Simulation summary

Formula & Symmetry & observed & Theory & Volume [Å³/atom] \\
\hline
NaCl-type caesium fluoride & - & volume 27.11 Å³/atom (diffraction) & DFT-PBE & 29 \\
Nb2VSn & Ama2 & - & DFT-PBE & 18 \\
Pd4GeSi & C2/m & - & DFT-PBEsol & 16 \\
geikielite (magnesium titanium trioxide) & - & volume 10.25 Å³/atom (diffraction) & DFT-PBE & 11 \\
ordered Ge0.5Sn0.5O2 & C2 & - & DFT-PBEsol & 19 \\
diarsenic trisulfide & P-1 & volume 24.42 Å³/atom (diffraction) & PBE+D3(BJ) & 24 \\
MgGeP2 & Pna21 & - & DFT-r2SCAN & 22 \\
2H-carborundum & P6_3mc & volume 10.34 Å³/atom (diffraction) & DFT (LDA) & 10 \\
Al2 Ga1 La3 O9 & P-3m1 & - & SevenNet-l3i5 (machine-learned potential) & 11 \\
ordered Ta0.25Nb0.75N & Pmm2 & - & PET-OMat-S (machine-learned potential) & 11 \\
B1 indium(II) selenide & - & - & PET-MAD-S 1.6 (machine-learned potential) & 25 \\
PtNiSi2 & Pmc21 & - & PET-OMat-S (machine-learned potential) & 14 \\
ordered Cs0.75K0.25Cl & Im-3m & - & DFT-r2SCAN & 34 \\
Pb3 S1 Se2 & Immm & - & PET-OMAD-S (machine-learned potential) & 28 \\
LaPd2Ge2 & I4/mmm & - & DFT-r2SCAN & 19 \\
ordered PtS0.5Se1.5 & Pm & - & rev-vdW-DF2 & 20 \\
α-quartz silicon(IV) oxide & - & volume 12.55 Å³/atom (diffraction) & PET-OMat-S (machine-learned potential) & 13 \\
FePd & P63/mmc & - & MACE-MPA-0 (machine-learned potential) & 14 \\
P1 Te1 Th1 & P4/nmm & - & DFT-PBEsol & 25 \\
ordered YSc0.5Ga0.5N2 & C2/m & - & PET-OMat-S (machine-learned potential) & 13 \\
tantalum(V) oxide & Pmmn & Ta2O5 (Pmmm): volume 12.73 Å³/atom (diffraction) & DFT-PBEsol & 14 \\
Al4PSbAs2 & Cm & - & r2SCAN+D3(BJ) & 23 \\
O6 Si2 Sn1 & C222 & - & DFT-PBEsol & 16 \\
Cd1 Na2 Si1 & F-43m & - & DFT-PBE & 21 \\